Computed values

With PBEsol, we obtain for In4PAs2Sb [R3m] a polycrystalline shear modulus in the Voigt-Reuss-Hill approximation of 24.47 GPa, a VRH Young's modulus of 63.70 GPa, a C11 of 90.06 GPa, a C12 of 37.98 GPa, a C13 of 31.26 GPa and a C33 of 99.98 GPa.
With PET-MAD-S 1.6 (machine-learned potential), we obtain for Ba3NiO4 [I4/mmm, No. 139] a polycrystalline shear modulus in the Voigt-Reuss-Hill approximation of 32.89 GPa, a VRH Young's modulus of 88.01 GPa, a C11 of 197.4 GPa, a C12 of 103.1 GPa, a C13 of 39.09 GPa and a C33 of 114.5 GPa.
Calculations on anatase TiO2 [I41/amd] with PBEsol yield a polycrystalline shear modulus in the Voigt-Reuss-Hill approximation of 57.22 GPa, a VRH Young's modulus of 156.0 GPa, a C11 of 357.5 GPa, a C12 of 153.2 GPa, a C13 of 148.8 GPa and a C33 of 192.6 GPa. Experiment gives TiO2 (phase not stated) a Young's modulus of 290 GPa (ceramic). Experiment gives TiO2 (rutile, P42/mnm) a shear modulus of 112.4 GPa (298 K, isotropic average).
With rVV10, we obtain for ScBrI2 [Cm, No. 8] a polycrystalline shear modulus in the Voigt-Reuss-Hill approximation of 3.81 GPa, a VRH Young's modulus of 10.20 GPa and a ν_H of 0.337.
With PET-OMat-S (machine-learned potential), we obtain for VTaNbC3 [P4mm, No. 99] a polycrystalline shear modulus in the Voigt-Reuss-Hill approximation of 173.3 GPa, a VRH Young's modulus of 434.5 GPa, a C11 of 525.8 GPa, a C12 of 223.0 GPa, a C13 of 142.4 GPa and a C33 of 576.7 GPa.
Calculations on Zn2Sc6O [Fm-3m, No. 225] with MACE-MPA-0 (machine-learned potential) yield a polycrystalline shear modulus in the Voigt-Reuss-Hill approximation of 39.35 GPa, a VRH Young's modulus of 100.1 GPa, a C11 of 106.1 GPa, a C12 of 56.84 GPa, a C44 of 53.89 GPa and a ν_H of 0.272.
Calculations on KAg2InCl6 [R-3, No. 148] with PET-OMAD-S+D3(BJ) (machine-learned potential) yield a polycrystalline shear modulus in the Voigt-Reuss-Hill approximation of 8.50 GPa, a VRH Young's modulus of 22.32 GPa, a C11 of 35.08 GPa, a C12 of 19.01 GPa, a C13 of 10.34 GPa and a C33 of 31.32 GPa.
With PBEsol, we obtain for YScBi2O8 [P2, No. 3] a polycrystalline shear modulus in the Voigt-Reuss-Hill approximation of 39.79 GPa, a VRH Young's modulus of 101.9 GPa, a max. Γ phonon freq. (computed cell) of 637.7 1/cm, a formation energy referenced to the P2/c phases of YBiO4 and ScBiO4 of 26.76 meV atom⁻¹, a ν_H of 0.280 and a polycrystalline longitudinal sound velocity of 4.250 km s⁻¹.
With PET-MAD-S 1.6 (machine-learned potential), we obtain for Ba2SrSc [P4mm, No. 99] a polycrystalline shear modulus in the Voigt-Reuss-Hill approximation of 7.67 GPa, a VRH Young's modulus of 18.94 GPa, a ν_H of 0.235, a polycrystalline longitudinal sound velocity of 2.517 km s⁻¹, a transverse wave speed c_T in a polycrystalline solid of 1.481 km s⁻¹ and a θ_D from elastic constants of 134.1 K.
With PET-OMAD-S (machine-learned potential), we obtain for Na2AgSn [F-43m, No. 216] a polycrystalline shear modulus in the Voigt-Reuss-Hill approximation of 15.99 GPa, a VRH Young's modulus of 41.83 GPa, a C11 of 46.90 GPa, a C12 of 30.96 GPa, a C44 of 25.42 GPa and a ν_H of 0.308.
With PBEsol, we obtain for YTaO4 [Cmc21, No. 36] a polycrystalline shear modulus in the Voigt-Reuss-Hill approximation of 71.38 GPa, a VRH Young's modulus of 175.6 GPa, a ν_H of 0.230, a polycrystalline longitudinal sound velocity of 5.358 km s⁻¹ and a transverse wave speed c_T in a polycrystalline solid of 3.173 km s⁻¹. Measurements on YTaO4 (P2/c) find a Young's modulus of 182 GPa (film, nanoindentation).
Calculations on Sr2BN2H [R-3m] with PBEsol yield a polycrystalline shear modulus in the Voigt-Reuss-Hill approximation of 14.13 GPa, a VRH Young's modulus of 38.00 GPa, a C11 of 77.47 GPa, a C12 of 43.63 GPa and a C13 of 25.55 GPa.
Calculations on CsKPdC2 [P3m1, No. 156] with MACE-MPA-0 (machine-learned potential) yield a polycrystalline shear modulus in the Voigt-Reuss-Hill approximation of 12.40 GPa, a VRH Young's modulus of 32.90 GPa, a C11 of 28.73 GPa, a C12 of 16.91 GPa, a C13 of 10.22 GPa and a C33 of 239.2 GPa.
With SevenNet-l3i5 (machine-learned potential), we obtain for Mg2Hg3Te5 [I-4m2, No. 119] a polycrystalline shear modulus in the Voigt-Reuss-Hill approximation of 11.72 GPa, a VRH Young's modulus of 31.52 GPa, a C11 of 53.27 GPa, a C12 of 19.52 GPa, a C13 of 29.26 GPa and a C33 of 41.97 GPa.
Calculations on Ca2SnSe2S2 [Pbam, No. 55] with LDA yield a polycrystalline shear modulus in the Voigt-Reuss-Hill approximation of 32.15 GPa, a VRH Young's modulus of 81.40 GPa, a max. Γ phonon freq. (computed cell) of 291.8 1/cm, a ν_H of 0.266, a polycrystalline longitudinal sound velocity of 4.846 km s⁻¹ and a transverse wave speed c_T in a polycrystalline solid of 2.736 km s⁻¹.
Calculations on Ag2ZnF4 [I-4] with SevenNet-0 (machine-learned potential) yield a polycrystalline shear modulus in the Voigt-Reuss-Hill approximation of 1.76 GPa, a VRH Young's modulus of 5.10 GPa, a C11 of 21.80 GPa, a C12 of 21.05 GPa, a C13 of 14.27 GPa and a C33 of 18.09 GPa.
With SevenNet-0 (machine-learned potential), we obtain for V5Au [Cmmm] a polycrystalline shear modulus in the Voigt-Reuss-Hill approximation of 30.84 GPa, a VRH Young's modulus of 87.76 GPa, a ν_H of 0.423, a polycrystalline longitudinal sound velocity of 5.126 km s⁻¹, a transverse wave speed c_T in a polycrystalline solid of 1.876 km s⁻¹ and a θ_D from elastic constants of 261.5 K.
Calculations on Ca2CdC3N6 [C2/m, No. 12] with PBEsol (remark: doubtful: it relaxed to a cell whose proportions differ from the given one's by over 8%) yield a polycrystalline shear modulus in the Voigt-Reuss-Hill approximation of 20.23 GPa, a VRH Young's modulus of 56.03 GPa, a max. Γ phonon freq. (computed cell) of 2070 1/cm, a formation energy referenced to the R-3m phases of CdCN2 and CaCN2 of 0.821 meV atom⁻¹, a ν_H of 0.385 and a polycrystalline longitudinal sound velocity of 5.881 km s⁻¹.
With EAM (force field), we obtain for AlMo4 [I4/m, No. 87] a polycrystalline shear modulus in the Voigt-Reuss-Hill approximation of 86.50 GPa, a VRH Young's modulus of 223.7 GPa, a C11 of 292.2 GPa, a C12 of 125.1 GPa, a C13 of 117.8 GPa and a C33 of 314.4 GPa.
With PET-OMat-S (machine-learned potential), we obtain for MgSc2SnN4 [I-42m, No. 121] a polycrystalline shear modulus in the Voigt-Reuss-Hill approximation of 49.27 GPa, a VRH Young's modulus of 130.6 GPa, a C11 of 161.7 GPa, a C12 of 105.7 GPa, a C13 of 103.8 GPa and a C33 of 169.3 GPa.
Calculations on HfRu2Si2 [I4/mmm, No. 139] with MACE-MPA-0 (machine-learned potential) yield a polycrystalline shear modulus in the Voigt-Reuss-Hill approximation of 67.39 GPa, a VRH Young's modulus of 181.8 GPa, a C11 of 302.4 GPa, a C12 of 146.8 GPa, a C13 of 146.2 GPa and a C33 of 325.9 GPa.
With Stillinger-Weber (force field), we obtain for Cd3HgS2Se2 [R3m, No. 160] a polycrystalline shear modulus in the Voigt-Reuss-Hill approximation of 31.75 GPa, a VRH Young's modulus of 80.73 GPa, a C11 of 104.3 GPa, a C12 of 37.77 GPa, a C13 of 34.39 GPa and a C33 of 107.5 GPa.
With PET-OMAD-S (machine-learned potential), we obtain for NaBeP [P-6m2, No. 187] a polycrystalline shear modulus in the Voigt-Reuss-Hill approximation of 36.43 GPa, a VRH Young's modulus of 88.24 GPa, a C11 of 162.8 GPa, a C12 of 31.02 GPa, a C13 of 7.70 GPa and a C33 of 77.12 GPa.
With PET-MAD-S 1.6 (machine-learned potential), we obtain for Cu2In2STeSe2 [C2] a polycrystalline shear modulus in the Voigt-Reuss-Hill approximation of 20.87 GPa, a VRH Young's modulus of 55.83 GPa, a max. Γ phonon freq. (computed cell) of 287.1 1/cm, a formation energy referenced to the C2 phases of Cu2In2SSe3 and Cu2In2STe3 of 4.762 meV atom⁻¹, a ν_H of 0.338 and a polycrystalline longitudinal sound velocity of 3.896 km s⁻¹.